formula & symmetry & system & functional & remark & result & measured \\
\hline
AlCr₂O₄ & I4₁/amd & - & PET-OMat-S (machine-learned potential) & doubtful & lowest Γ-point phonon frequency excluding acoustic modes (imaginary reported as negative) 170.2 cm^-1 & - \\
cubic CsGeBr₃ & Pm3̄m & - & MACE-MPA-0 (machine-learned potential) & - & Hill shear modulus 13.56 GPa; VRH Young's modulus 33.95 GPa; elastic tensor component C11 49.74 GPa; elastic tensor component C12 9.33 GPa; elastic tensor component C44 10.33 GPa; polycrystalline Poisson's ratio ν (Hill average) 0.252 & - \\
Co2PdSi6 & I4/mmm & - & DFT-PBE & - & crystal density 5.232 g/cm^3; mean NN distance 2.334 Å; unit-cell edge length a 3.796 Å; c lattice constant 17.30 Å; mean Pd-site bond distance (CN = 8) 2.521 Å & - \\
TiCs₂F₆ & P3̄m1 & uniaxial strain ε = -1.2% along [11̄00] & DFT (r2SCAN) & - & strain energy 0.409 meV per atom; uniaxial stress (tension positive) -0.429 GPa & - \\
In₃Ni & Pm3̄m & - & DFT-PBEsol & - & average DOS within approximately ±0.2 eV of the Fermi level 0.490 states/eV per atom; mean magnitude of the group velocity on the Fermi surface 8.614 10⁵ m/s; relative total energy (Immm phase taken as zero) 249.3 meV per atom & - \\
SiSn & R3̄m & - & DFT-PBE & - & mean atomic volume 27.6 Å³/atom & - \\
TiBr3 & - & sheet, +1.5% uniaxial strain along a shortest lattice vector & DFT (r2SCAN) & - & E_vac − E_VBM 5.21 eV & - \\
SnGe2Si & Cm & Cm order with 50% unlike pairs & PET-MAD-S 1.6 (machine-learned potential) & - & energy measured from that of the Cm ordering with an unlike-pair fraction of 62% 12.04 meV per atom & - \\
Al₂Cu₃S₆ & R3 & - & DFT (r2SCAN) & - & average DOS within approximately ±0.4 eV of the Fermi level 0.528 states/eV per atom & - \\
WSiGe & P3212 & -1.5% uniaxial strain along [0001] & DFT-PBEsol & - & mean atomic volume 14.0 Å³/atom & - \\
rock-salt LiCl & Fm-3m & +2% biaxial strain in the (001) plane & DFT (LDA) & - & direction-averaged optical dielectric constant 3.063; zero-frequency electronic refractive index (directional average) 1.750; linear birefringence (e-ray index minus o-ray index) -0.007 & unstrained LiCl (Fm-3m): electronic permittivity = 2.75 (optical), refractive index = 1.662 (at 589.3 nm, immersion method) \\
Ga₂AlYN₄ & Pm & - & r2SCAN+D3(BJ) & - & directionally averaged hole effective mass (harmonic mean) 2.748 m_e & - \\
α-Fe & - & - & DFT (LDA) & - & magnetic moment per atom 1.95 Bohr magnetons per atom & saturation moment per atom = 2.22 μB (ground state) \\
VAs & P6₃/mmc & - & DFT (r2SCAN) & doubtful & mean magnitude of the group velocity on the Fermi surface 2.078 10⁵ m/s & - \\
GaSrLiP₂ & I4̄m2 & uniaxial strain ε = -1% along [110] & SevenNet-l3i5 (machine-learned potential) & - & mean atomic volume 20.1 Å³/atom & - \\
InAlSe3 & P63/mmc & - & DFT-PBEsol & without LO-TO splitting & highest optical phonon frequency at Γ 355 cm^-1 & - \\
Zn₃Cd₂S₃Te₂ & R3m & +1% (112̄0) biaxial strain, out-of-plane dimension fixed & DFT-PBEsol & - & mean NN distance 2.451 Å; shortest Cd–neighbor distance in the first coordination shell 2.512 Å; distance from cadmium to the furthest atom in its first coordination sphere 2.817 Å & - \\
SnGeSi₂O₈ & Pm & - & DFT-PBE & - & conduction-band effective mass 0.31 m_e & - \\
Ga4Se3S & Pm & - & DFT (LDA) & - & directionally averaged hole effective mass (harmonic mean) 0.238 m_e & - \\
fcc Ir & Fm-3m & - & DFT-PBEsol & - & average DOS within approximately ±0.2 eV of the Fermi level 0.890 states/eV per atom; mean magnitude of the group velocity on the Fermi surface 8.065 10⁵ m/s; Hill shear modulus 245.2 GPa; VRH Young's modulus 608.5 GPa; elastic tensor component C11 650.4 GPa; elastic tensor component C12 262.0 GPa & shear modulus = 214 GPa, Young's modulus = 517 GPa (polycrystal, annealed), C11 = 580 GPa (single crystal, 300 K), C12 = 242 GPa (single crystal, 300 K) \\
In6Se7 & P21/m & +1% uniaxial strain along [100] & DFT-PBE & - & distance from indium to the furthest atom in its first coordination sphere 3.499 Å; average transverse strain -0.330 % & - \\
B2 AlIr & Pm-3m & - & DFT-PBEsol & doubtful: the average over energy may be far from the value at the Fermi level itself, and can even change the other way & average DOS within approximately ±0.2 eV of the Fermi level 0.311 states/eV per atom & - \\
Hf₂ZrSr₃O₉ & P4/mmm & under biaxial strain of -1.5% in the (001) plane & DFT-PBEsol & - & mean atomic volume 13.6 Å³/atom & - \\
ReSr₃H₇ & P6₃/mmc & uniaxial strain ε = +3% along [0001] & RPBE & - & directionally averaged hole effective mass (harmonic mean) 2.414 m_e & - \\